At the DFT (PBEsol) level, potassium aurate in Cmcm, orthorhombic (remark: doubtful) shows an a-axis lattice constant of 4.320 angstrom.

According to DFT (PBE), Co3PtPd2O6 in C2/m, monoclinic (pressurized to 5 GPa) has a maximum first-shell Pt–neighbour separation r_max of 1.992 angstrom and a (V − V_0)/V_0 of -2.285 %.

At the PET-OMat-S (machine-learned potential) level, rock-salt scandium arsenide in Fm-3m, cubic ((001)-plane biaxial strain: +2%) shows a lowest zone-center optical phonon frequency (negative if imaginary) of 189.0 cm⁻¹.

According to MACE-MPA-0 (machine-learned potential), cubic SrF2 in Fm-3m has a mean atomic volume of 17.0 Å³ per atom. When it is measured, the volume is 16.26 Å³/atom (diffraction).

According to PET-OMat-S (machine-learned potential), TiPbLiH6 in F-43m, cubic (biaxially strained by +2% in the (001) plane, cell otherwise fixed) has an elastic strain energy of 2.488 meV atom⁻¹ and a mean in-plane stress (negative in compression) of 1.633 GPa.

According to DFT (PBEsol), 2H-aluminum phosphide has an E_f of -0.58 eV/atom. When AlP (F-43m) is measured, the formation enthalpy is -39.8 kcal/mol (298 K).

According to PBE+D3(BJ), 2H-WSe2 in P63/mmc (+2.4% biaxial strain in the (0001) plane, other dimensions held) (remark: doubtful) has an average high-frequency dielectric constant of 13.13.

According to DFT (PBE), Sr2TiSnO6 in P4/mmm has a density of 5.576 g/cc, an average nearest-neighbour interatomic distance of 2.144 angstrom, an a-axis lattice constant of 4.031 angstrom, a lattice constant c of 8.024 angstrom and a ⟨d⟩ from the Sr site to its 12 NNs of 2.846 angstrom.

According to DFT (PBEsol), GaTi3 in Fm-3m, cubic has a mean atomic volume of 15.8 Å³ per atom. In the lab, GaTi3 (P63/mmc) shows a volume of 16.54 Å³/atom (diffraction).

At the PET-OMat-S (machine-learned potential) level, Al2AsSb in P3m1, trigonal shows a mean atomic volume of 26.8 Å³ per atom.

At the DFT-LDA level, RuCo3 in P-6m2, hexagonal shows a density of states within about 0.2 eV of the Fermi energy of 1.121 states/eV per atom, a mean magnitude of the group velocity on the Fermi surface of 3.256 10⁵ m/s, a spin polarization P close to the Fermi level of -14.47 % and a maximum local spin moment of 1.528 μB.

At the DFT (PBEsol) level, Ge3Si3C in Cm (+2% uniaxial strain along [001]) shows a density of states within about 0.4 eV of the Fermi energy of 0.085 states/eV per atom.

At the PET-MAD-S 1.6+D3(BJ) (machine-learned potential) level, LiAg2Cl2Br in P3m1, trigonal ((0001)-plane biaxial strain: +1.5%) shows an elastic strain energy of 1.245 meV atom⁻¹ and a mean in-plane stress (negative in compression) of 0.628 GPa.

According to r2SCAN meta-GGA, CoSb6Se2 in P-62m, hexagonal (in the CoSb6Te2 lattice) has a DOS at the Fermi level of 0.527 states/eV per atom.

At the PBEsol+D3(BJ) level, ZnMgO2 in P3m1, trigonal ((0001)-plane biaxial strain: -1.5%) shows an elastic strain energy of 3.219 meV atom⁻¹ and a mean in-plane stress (negative in compression) of -3.027 GPa.

According to RPBE, PbSn3Ga4 in I-42m, tetragonal (remark: doubtful: it includes the strain energy of another functional's geometry) has an E_f of 0.14 eV/atom.

At the PBE+U level, V3SrO6 in R3m, rhombohedral shows an E_f of -2.28 eV/atom.

At the PET-OMat-S (machine-learned potential) level, Cr3TiN4 in Pm-3m, cubic shows a longitudinal sound speed in the polycrystalline material of 8.254 km/s, a polycrystalline shear wave velocity of 4.417 km/s and a Debye temperature from elastic constants of 706.4 K.

According to PBE0, In4AsP3 in Pm, monoclinic has a theoretical bandgap of 1.65 eV.

According to r2SCAN meta-GGA, cubic SbNa3 has a direction-averaged hole mass m_h (harmonic mean) of 0.286 m_0.

At the PBE0 level, cubic PTO (Pm-3m starting model) shows a theoretical min. direct gap of 3.455 eV.

According to DFT (PBE), rhombohedral BTO in R3m, rhombohedral (-2.4% [1-100] uniaxial strain) has an a-axis lattice constant of 5.668 angstrom, a lattice constant c of 7.119 angstrom, a density of 5.759 g/cc, an average nearest-neighbour interatomic distance of 2.055 angstrom, a minimum first-shell distance around O of 1.851 angstrom and a maximum first-shell O–neighbour separation r_max of 1.947 angstrom. In the lab, unstrained BaTiO3 (R3m) shows a = 5.655, c = 6.955 Å (diffraction). In the lab, unstrained BaTiO3 (perovskite, P4mm) shows a density of 6 g/cm³ (approximate).

According to GW (G0W0@PBE), GeSiO4 in I-4, tetragonal has a theoretical min. direct gap of 7.980 eV.

According to MACE-MPA-0 (machine-learned potential), NbHfSiGeO8 in I-4m2, tetragonal (remark: without LO-TO splitting) has an ω_max(Γ) of 951 cm⁻¹.

At the MACE-MPA-0 (machine-learned potential) level, titanium trialuminide in Pm-3m, cubic (in the HfAl3 lattice) shows a bulk modulus B_0 of 68 GPa. In the lab, unstrained TiAl3 (tI8, I4/mmm) shows a bulk modulus of 105.6 GPa (polycrystal, average of single-crystal constants).

At the DFT-LDA level, Sc3Ga3WO12 in R3 (remark: doubtful) shows an average electron effective mass of 2.90 m_0.

According to PET-MAD-S 1.6 (machine-learned potential), Y2Sc3N5 in C2/m (-0.75% biaxial strain in the (001) plane) has a mean atomic volume of 12.5 Å³ per atom.

According to PBE+D3(BJ), SnZrHf2S8 in P2/m, monoclinic ((001)-plane biaxial strain: +3.6%) has a maximum first-shell Hf–neighbour separation r_max of 2.582 angstrom and a (001) out-of-plane strain of -2.192 %.

At the BLYP level, Sn4Ni3Co in R3, rhombohedral shows a density of states within about 0.2 eV of the Fermi energy of 0.679 states/eV per atom.

At the MS2 level, AuFeV6 in Pm-3, cubic shows a mean atomic volume of 13.1 Å³ per atom.

At the DFT (PBEsol) level, Ti8CN3 in P2/m (+4.5% uniaxial strain along [010]) shows a mean atomic volume of 12.5 Å³ per atom.

At the DFT (PBEsol) level, Ba2ZrHfO6 in P4/mmm shows an average electron effective mass of 0.47 m_0.